Sn5S6Te4 (P3m1) (+1.6% biaxial strain in the (0001) plane) was studied in r2SCAN+rVV10, where its calculated band gap equals 0.00 eV. triclinic C$_{12}$H$_{16}$NiO$_2$S$_8$ (P-1) (pressure: 2 GPa) was studied in HSE06+D3(BJ), where its calculated band gap equals 0.85 eV. Within DFT (r2SCAN), tetragonal Ni$_3$C$_2$ (P4/mbm) (pressure: 6 GPa) is found to have a calculated band gap of 0.00 eV. Within GW (G₀W₀@PBE), Al4Si3GeO14 (R-3m) is found to have a calculated band gap of 4.96 eV. tetragonal La$_4$BiS$_7$ (P-4m2) (pressure: 2 GPa) was studied in r2SCAN+SOC, where its calculated band gap equals 0.00 eV. Ta2WS4Se2 (P3m1) was studied in HSE06+D3(BJ), where its calculated band gap equals 0.00 eV. tetragonal CsCaBi (P4/nmm) (pressure: 3 GPa) was studied in DFT (LDA), where its calculated band gap equals 1.32 eV. tetragonal Co$_4$Pt$_5$Ni (P4/mmm) (pressure: 1.5 GPa) was studied in DFT (r2SCAN), where its calculated band gap equals 0.00 eV. hexagonal HfN (hafnium nitride) (P-62m) (+1.5% equibiaxial strain in (0001)) was studied in DFT (r2SCAN), where its calculated band gap equals 0.00 eV. In the lab, unstrained HfN (Fm-3m) shows a band gap of 0 eV (a metal, no gap). UAl2 (Fd-3m) (+1% uniaxial strain along [001]) was studied in hybrid DFT (HSE06), where its calculated band gap equals 0.00 eV. In the lab, unstrained UAl2 (Fd-3m) shows a band gap of 0 eV (a metal, no gap). A 2D sheet of Ge$_2$S$_3$Se (fixed Sn$_2$S$_3$Se cell) was studied in hybrid DFT (HSE06), where its calculated band gap equals 1.28 eV. Within BEEF-vdW, orthorhombic Au$_2$Ag$_6$Sb (Immm) is found to have a calculated band gap of 0.00 eV. Within hybrid DFT (HSE06), tetragonal CuF$_2$ (copper(II) fluoride) (P4$_2$/mnm) is found to have a calculated band gap of 0.00 eV. monoclinic YbYO$_4$ (Cm) was studied in TM (remark: 4f levels left out), where its calculated band gap equals 4.03 eV. trigonal CoPdAu$_2$In (P3m1) (uniaxial strain ∥ [0001]: -2%) was studied in hybrid DFT (HSE06), where its calculated band gap equals 0.00 eV. monoclinic Ca$_2$Ag$_2$ZrSe$_4$S (Cm) (fixed Sr$_2$Ag$_2$ZrSe$_4$S cell) was studied in MS0, where its calculated band gap equals 0.74 eV. Within HSE06+D3, fcc Ar (Fm-3m) is found to have a calculated band gap of 10.16 eV. Experimentally, Ar (Fm-3m) has a band gap of 14.2 eV (exciton series limit in absorption and reflection). hexagonal Mg$_3$La$_3$CoPd$_2$ (P-62m) was studied in DFT-PBEsol, where its calculated band gap equals 0.00 eV. W3VCrN5 (R3m) (at 4.5 GPa) was studied in hybrid DFT (HSE06) (remark: not the ground state), where its calculated band gap equals 0.00 eV. FePdSe4 (P-1) was studied in hybrid DFT (HSE06), where its calculated band gap equals 0.00 eV. Within DFT-PBEsol, HfTi3V8N4 (I4mm) is found to have a calculated band gap of 0.00 eV. hexagonal BaFe$_4$O$_7$ (P6$_3$/m) was studied in hybrid DFT (HSE06) (remark: not the ground state), where its calculated band gap equals 2.49 eV. Ca3Mo2O7 (I4/mmm) was studied in r2SCAN+rVV10, where its calculated band gap equals 0.00 eV. triclinic C$_4$H$_{10}$O (P1) (pressure: 3 GPa) was studied in HSE06+D3(BJ), where its calculated band gap equals 8.04 eV.